Simulation summary

Crystal; Space group; System; Theory; Remark; Result; observed
Ag4AlVO6; F222; +2% uniaxial strain along [010]; PET-OMat-S (machine-learned potential); -; "elastic strain energy 0.643 meV atom⁻¹; uniaxial stress σ (positive in tension) 0.916 GPa"; -
rhombohedral Cd7Se2Te5; R3m; -; PBE; doubtful: the gap is so narrow that the bands may be inverted; orientationally averaged effective hole mass (harmonic average) 0.126 m₀; -
tetragonal MgZnO2; P-4m2; (001) in-plane biaxial strain of +2%, no out-of-plane cell relaxation; PBE; -; static k value 8.3; -
MnBr2; -; free-standing 2D crystal, cell parameters taken from FeBr2; PBEsol; -; "mean distance to the closest neighbouring atom 2.629 angstrom; distance between the outermost atomic planes 3.168 angstrom; average of the 6 shortest interatomic distances from the Mn site 2.629 angstrom"; -
Na2TaNbO6; P4/mmm; -; PBEsol; doubtful; orientationally averaged effective hole mass (harmonic average) 1.637 m₀; -
antifluorite Li2O; -; (001) in-plane biaxial strain of +3.6%, no out-of-plane cell relaxation; PBE; -; calculated band gap Eg 4.68 eV; unstrained Li2O (Fm-3m): band gap 8.0 eV
CrOCl; -; free-standing 2D crystal; HSE06; -; calculated band gap Eg 3.45 eV; -
tetragonal CsKMnF4; I4mm; -; PBEsol+U; -; magnetization M 0.71 μB per atom; -
zinc blende GaSb; F-43m; -; MS2; -; atomic volume 28.5 Å3/atom; -
rhombohedral NiFe2MoO6; R3; -; PBE+U; -; magnetization M 0.60 μB per atom; -
trigonal GeSi3; P3m1; -; r²SCAN; -; calculated lowest direct bandgap 0.993 eV; -
orthorhombic MgSn2CdS4; Cmmm; under 2 GPa pressure; PBE; -; density of electronic states g(E) within roughly 0.2 eV on either side of the Fermi level 0.147 states/eV per atom; -
ScInN2; P4/mmm; -; PET-OMat-S (machine-learned potential); -; atomic volume 12.3 Å3/atom; -
CuNi2O4; Fd-3m; -; PBE+U; -; atomic volume 10.2 Å3/atom; -
Fe6PtAg; P4/mmm; -; PET-OMat-S (machine-learned potential); doubtful: it relaxed to a cell whose proportions differ from the given one's by over 8%; compression modulus 131 GPa; -
tetragonal Sr2FePtO6; P4/mmm; -; PBE; -; E_form -1.65 eV atom⁻¹; -
cubic Fe2RuPb; Fm-3m; -; PBEsol; -; "density of electronic states g(E) within roughly 0.2 eV on either side of the Fermi level 1.173 states/eV per atom; Fermi velocity averaged over the Fermi surface 2.865 10⁵ m/s; spin polarisation near the Fermi level -49.38 %; highest spin magnetic moment among all atomic sites 2.274 Bohr magnetons"; -
hexagonal Co2OS; P-6m2; under 2.5 GPa pressure; PBEsol; doubtful; density of electronic states g(E) within roughly 0.2 eV on either side of the Fermi level 0.599 states/eV per atom; -
alpha-Si3N4; -; under uniaxial strain of -1.5% in the [11-20] direction, other dimensions fixed; GFN1-xTB (tight binding); -; calculated band gap Eg 4.86 eV; unstrained Si3N4 (P31c): optical gap 5.6 eV (powder, diffuse reflectance edge)
cubic Rh; Fd-3m; -; PBE; -; "density of electronic states g(E) within roughly 0.2 eV on either side of the Fermi level 2.024 states/eV per atom; spin polarisation near the Fermi level -1.08 %; Hill-averaged shear modulus GH 77.65 GPa; VRH Young's modulus 206.1 GPa; stiffness matrix element C11 279.7 GPa; stiffness matrix element C12 157.6 GPa"; Rh (fcc, Fm-3m): shear modulus 150 GPa (293 K), Young's modulus 378 GPa (293 K, dynamic)
Ti2NbVSe8; Pmmm; -; LDA; -; E_form -0.83 eV atom⁻¹; -
orthorhombic Cs2Au2I3Cl3; Fmm2; -; PET-OMAD-S+D3(BJ) (machine-learned potential); -; atomic volume 32.2 Å3/atom; -
hexagonal Ca2BiBr; P-6m2; -; PET-OMat-S (machine-learned potential); -; atomic volume 34.5 Å3/atom; -
tetragonal La2ScFeO6; P4/mmm; -; PBE; -; atomic volume 12.5 Å3/atom; -